Simulation summary

| Compound | Symmetry | Theory | Remark | Energy of formation [eV/atom] | measured |
|---|---|---|---|---|---|
| Na4MgCdCl8 | P2/m | PW91 | doubtful: it includes the strain energy of another functional's geometry | -1.7 | - |
| InGaO2 | P3m1 | LDA | doubtful: it includes the strain energy of another functional's geometry | -1.5 | - |
| Cu6AsPS8 | Pm | PW91 | doubtful: it includes the strain energy of another functional's geometry | -0.3 | - |
| tetragonal ZrAl3 | - | GGA-PBE | doubtful: it includes the strain energy of another functional's geometry | -0.5 | formation enthalpy -206.4 kJ/mol (D023 tetragonal (tI16), 298 K, solution calorimetry in liquid Al) |